First-principles data

In the lab, BBr3 (P63/m) at ambient pressure shows a volume of 30.65 Å³/atom (diffraction). We ran HSE06+D3 on boron tribromide in P63/m (P = 4 GPa) and found that its atomic volume is 24.6 Å³ per atom.
Measurements on AgGaP2Se6 (P-31c) find a volume of 23.44 Å³/atom (diffraction). When AgGaP2Se6 in C2 is calculated with PET-OMat-S+D3(BJ) (machine-learned potential), the atomic volume is 23.4 Å³ per atom.
We ran DFT-HSE06 on TaNbCu3Al3 in P4mm (+1.5% isotropic strain within the (001) plane) and found that its computed band gap Eg is 0.00 eV.
When Ba2Sr3LaCa6 in I4mm is calculated with PET-OMat-S (machine-learned potential), the bulk elastic modulus is 14 GPa.
When K3Ag2AuF6 in C2/m is calculated with AK13, the effective mass of electrons is 2.43 m_0.
We ran GAM on Hf2Ir in I4/mcm and found that its atomic volume is 19.8 Å³ per atom.
When Al6P5As in Pmm2 (same cell size and shape as Ga6P5As) is calculated with DFT-HSE06, the computed band gap Eg is 2.01 eV.
When Ca4CdCuO6 in C2/m is calculated with AM05+U (remark: doubtful: it includes the strain energy of another functional's geometry), the Ca2CuO3–Ca2CdO3 mixing energy (Immm endmembers as reference) is -1.057 meV atom⁻¹.
We ran rSCAN on ThTlInF6 in P-6 (remark: doubtful: it includes the strain energy of another functional's geometry) and found that its ThTl2F6–ThIn2F6 mixing energy (P-62m endmembers as reference) is -0.357 meV atom⁻¹.
We ran vdW-DF3-opt1 on gallium monoxide in Imm2 (-0.5% [010] uniaxial strain) and found that its atomic volume is 15.1 Å³ per atom.
We ran BLYP+U on AlVO4 in F-43m (+2% biaxial strain in the (001) plane, other dimensions held) and found that its computed smallest direct gap is 3.260 eV.
When Ba4SnGe3O12 in P1 is calculated with DFT-r2SCAN, the average distance between Sn and its 4 nearest neighbours is 1.979 Å.
When Na2CdSiSeTe3 in Cm is calculated with DFT-HSE06 (remark: doubtful), the mh* (harmonic average over directions) is 0.703 m_0.
We ran MACE-MPA-0 (machine-learned potential) on YVIr2Al in I-4m2 and found that its E_f is -0.73 eV atom⁻¹.
When ordered CdSe0.8Te0.2 in I4/mmm is calculated with PET-MAD-S 1.6 (machine-learned potential) (remark: without LO-TO splitting), the highest phonon wavenumber at q = 0 (without LO–TO splitting) is 165 cm⁻¹.
When CdHg2ZnTe4 in Cm is calculated with DFT-HSE06, the E_f is -0.44 eV atom⁻¹.
We ran DFT-HSE06 on SrPt2B2C in I4/mmm and found that its computed band gap Eg is 0.00 eV.
When Hf2TiSi6 in C222 is calculated with DFT-r2SCAN, the ρ(300 K) is 16.4 μΩ cm.
We ran PET-MAD-S 1.6 (machine-learned potential) on ordered Ta0.5Nb0.5Bi in Pmm2 (-1% isotropic strain within the (010) plane) and found that its atomic volume is 22.7 Å³ per atom.
When normal spinel magnesium aluminate (-2% isotropic strain within the (110) plane) is calculated with DFT-HSE06, the computed band gap Eg is 7.34 eV.
When Na4RaP2 in R-3m (-1% [1-100] uniaxial strain) is calculated with PET-MAD-S 1.6+D3(BJ) (machine-learned potential) (remark: without LO-TO splitting), the highest phonon wavenumber at q = 0 (without LO–TO splitting) is 265 cm⁻¹.
When AgCuMgSnTe4 in I-4 (+2% [001] uniaxial strain, lateral dimensions fixed) is calculated with DFT-PBEsol (remark: without LO-TO splitting), the highest phonon wavenumber at q = 0 (without LO–TO splitting) is 247 cm⁻¹.
We ran DFT-PBEsol on CsRbK2Au2Sb2 in Pm (-0.5% isotropic strain within the (001) plane) and found that its elastic strain energy is 0.076 meV atom⁻¹ and its average in-plane stress (σxx + σyy)/2 (tensile > 0) is -0.067 GPa.
When CaPtAs2O8 in C2/m is calculated with TPSSh, the computed smallest direct gap is 2.846 eV.
We ran DFT-r2SCAN on ZnPdAu6 in I4/mmm (same cell size and shape as CdPdAu6) (remark: doubtful) and found that its DOS within ~0.2 eV of EF is 0.310 states/eV per atom.
We ran vdW-DF on AlBNAs in Amm2 and found that its computed band gap Eg is 1.68 eV.
When LuCo2Ge2 in I4/mmm (-1.5% [001] uniaxial strain) is calculated with HISS (remark: without LO-TO splitting), the highest phonon wavenumber at q = 0 (without LO–TO splitting) is 339 cm⁻¹.
We ran DFT-HSE06 on Sr3AsBr3 in Pm-3m (on the lattice of Sr3SbBr3) and found that its wavenumber of the lowest-lying optical phonon at the Brillouin zone centre (negative if imaginary) is 40.78 cm⁻¹.
We ran PET-OMat-S (machine-learned potential) on Mg4TeSe3 in Pm-3m (remark: without LO-TO splitting) and found that its highest phonon wavenumber at q = 0 (without LO–TO splitting) is 262 cm⁻¹.
When K2NaH3F6 in C2/m is calculated with HLE17, the computed band gap Eg is 8.86 eV.
When Cs2K2Cd4AsP3 in Cm (P = 2 GPa) is calculated with DFT-HSE06, the atomic volume is 29.1 Å³ per atom.
We ran DFT-PBEsol on MgCdPb2P4 in I-4 and found that its bulk elastic modulus is 55 GPa.